{"compound": "Cu2ZnSiTe4", "space_group": "I-4", "method": "HSEsol", "volume [Å³ per atom]": 26.0}
{"compound": "Br1 H1 Sr1", "space_group": "P4/nmm", "method": "r2SCAN", "shear modulus [GPa]": 22, "Young's modulus [GPa]": 55}
{"compound": "Au2 Cs4 O1", "space_group": "I-42m", "method": "r2SCAN+rVV10", "density [g/cm³]": 5.90, "energy above competing phases [meV/atom]": 90, "cohesive energy [eV/atom]": 2.57}
{"compound": "Cl6 Na1 Ti2", "space_group": "C2/m", "method": "r2SCAN+U+rVV10", "formation energy [eV per atom]": -1.95}
{"compound": "Br7 Ir3 Te1", "space_group": "Cm", "method": "r2SCAN+rVV10", "volume [Å³ per atom]": 26.3}
{"compound": "Al1 As1 O6 Sr2", "space_group": "Fm-3m", "method": "r2SCAN", "magnetic moment [μB per atom]": 0.00}
{"compound": "Al2 Ba1 Te4", "space_group": "Cccm", "method": "r2SCAN+rVV10", "volume [Å³ per atom]": 35.2, "measured": "Al2 Ba1 Te4 (P4/nbm): volume 34.77 Å³/atom (diffraction)"}
{"compound": "M'-LuTaO4", "space_group": "P2/c", "method": "HSE06", "calculated least direct gap [eV]": 6.09}